{"compound": "V13W3", "space_group": "Amm2", "system": "Ti substituting for W (next to 12 V and 2 W), 1 in 6", "method": "DFT-PBEsol", "substitution energy [eV]": 0.41}
{"compound": "Ca5SrO6(010)", "space_group": "C2/m", "system": "5.1 Å slab", "method": "DFT-HSE06", "ionization energy [eV]": 4.00}
{"compound": "Ni4Pt5", "system": "(001) thin film, ≈8-Å-thick layer, film plane {210} in the underlying cubic frame", "method": "MVS", "remark": "doubtful", "work function [eV]": 4.78}
{"compound": "Y3PSb2(100)", "space_group": "I4/mmm", "system": "8.4 Å slab", "method": "DFT-PBEsol", "surface energy [J/m2]": 1.17}
{"compound": "In7Sn2", "space_group": "P-31m", "method": "DFT (LDA)", "density of states within about 0.4 eV of the Fermi level [states/eV per atom]": 0.494}
{"compound": "CuSc5S8", "space_group": "F-43m", "method": "DFT-r2SCAN", "calculated widest gap near the Fermi level [eV]": 1.233, "calculated gap between filled and empty levels [eV]": 1.233}
{"compound": "SnGe11", "space_group": "Pm", "system": "point defect V_Ge[0] (site 4 of 11), 24-atom supercell, Sn-rich conditions", "method": "SCAN", "remark": "doubtful: it includes the strain energy of another functional's geometry", "formation energy [eV]": 1.69}
{"compound": "chalcopyrite MgSiAs2", "space_group": "I-42d", "system": "Pt substituting for Si, 1 in 16", "method": "WC", "remark": "doubtful: the moment doesn't fit the electron count, so bands are partly filled on this k-mesh", "net spin moment of the cell [μB]": 1.5, "largest spin moment on one atom [μB]": 0.404}
{"compound": "AlIrLa", "space_group": "Pnma", "system": "point defect Al_La[0], 24-atom supercell, elemental reference states", "method": "vdW-DF-cx", "remark": "doubtful: it includes the strain energy of another functional's geometry", "formation energy [eV]": 1.38}
{"compound": "CuAg4(001)", "space_group": "C2/c", "system": "4.6 Å slab", "method": "DFT-HSE06", "calculated band gap [eV]": 0.00}
{"compound": "HgZn2Te3", "space_group": "Cc", "system": "(010) surface, 19.8 Å film", "method": "DFT-HSE06", "ionization energy [eV]": 5.55}
{"compound": "Zn3BeTe4", "space_group": "P-4m2", "system": "point defect Cl_Te (next to 2 Be and 2 Zn), 1 out of 16", "method": "PET-OMAD-S (machine-learned potential)", "substitution energy [eV]": 0.11}
{"compound": "Ni2Ga2Al", "system": "(11-20) film, about 8 Å thick (on the ordered crystal's own axes)", "method": "DFT-r2SCAN", "work function [eV]": 4.79}
{"compound": "ZnCd2SSe2(11-20)", "space_group": "P3m1", "system": "8.3 Å slab", "method": "DFT-r2SCAN", "surface energy [J/m2]": 0.37}
{"compound": "LiH3NI", "space_group": "P21", "system": "point defect V_H[0] (site 3 of 3), 24-atom supercell, elemental reference states", "method": "PET-OMat-S+D3(BJ) (machine-learned potential)", "formation energy [eV]": 2.65}
{"compound": "AlAgO2", "space_group": "Pna21", "experiment": "a = 5.431, b = 6.98, c = 5.375 Å (diffraction, on the paper's own axes)", "method": "DFT-r2SCAN", "lattice constant a [Å]": 5.391, "lattice constant b [Å]": 6.968, "lattice constant c [Å]": 5.421}